La₃CuO₂S₃ in Pnma, No. 62 / revPBE+D3 / V/N 18.6 Å3/atom; vs lab value: volume = 19.20 Å³/atom (diffraction)